First-principles data

Crystal  Space group  System  experiment  Theory  Result
tetragonal Ti2Pt2SiGe  P-4m2, No. 115  -  -  PBEsol  lattice constant a 4.156 Å; lattice constant c 5.885 Å; density 9.584 g/cm³; mean distance to the nearest neighbour 2.538 Å; shortest distance from Pt to its first shell of neighbours 2.522 Å; longest distance from Pt to its first shell of neighbours 2.570 Å
hexagonal Zn2Sc2O5  P6_3/mmc, No. 194  -0.75% biaxial strain in the (11-20) plane  -  PBE  lattice constant a 3.357 Å; lattice constant c 22.95 Å; density 4.425 g/cm³; mean distance to the nearest neighbour 2.006 Å; shortest distance from Zn to its first shell of neighbours 1.979 Å; longest distance from Zn to its first shell of neighbours 2.046 Å
rhombohedral Cd5Se2Te3  R3m, No. 160  -  -  PBE  lattice constant a 4.566 Å; lattice constant c 55.85 Å; density 5.447 g/cm³; mean distance to the nearest neighbour 2.757 Å
β-K2SO4-type Ba2SiO4  -  -0.75% biaxial strain in the (010) plane  Ba2SiO4 (Pnma): a = 7.513, b = 5.772, c = 10.225 Å (diffraction, on the paper's own axes); unstrained Ba2SiO4 (Pnma): density 5.48 g/cm³ (Eu2+-activated phosphor)  PBEsol  lattice constant a 7.401 Å; lattice constant b 5.791 Å; lattice constant c 10.12 Å; density 5.617 g/cm³; mean distance to the nearest neighbour 1.921 Å; shortest distance from Ba to its first shell of neighbours 2.572 Å
InGa3N3As  P3m1  -  -  PBEsol  lattice constant a 3.439 Å; lattice constant c 11.61 Å; density 6.157 g/cm³; mean distance to the nearest neighbour 2.041 Å
tetragonal Sn5MgO6  P4mm, No. 99  at 6 GPa  -  r2SCAN+D3(BJ)  lattice constant a 3.769 Å; lattice constant c 12.81 Å; density 6.513 g/cm³; mean distance to the nearest neighbour 2.130 Å; shortest distance from Mg to its first shell of neighbours 1.939 Å; longest distance from Mg to its first shell of neighbours 1.939 Å
trigonal InGa3TeSe3  P3m1, No. 156  +0.75% biaxial strain in the (0001) plane  -  PBE+D3(BJ)  lattice constant a 3.942 Å; lattice constant c 16.26 Å; density 5.225 g/cm³; mean distance to the nearest neighbour 2.550 Å; shortest distance from Te to its first shell of neighbours 2.641 Å; longest distance from Te to its first shell of neighbours 2.641 Å
CoBi2GeO6  R3  -1.5% biaxial strain in the (0001) plane  -  LDA  lattice constant a 5.410 Å; lattice constant c 13.47 Å; density 9.415 g/cm³; mean distance to the nearest neighbour 1.990 Å; shortest distance from Ge to its first shell of neighbours 1.864 Å; longest distance from Ge to its first shell of neighbours 1.936 Å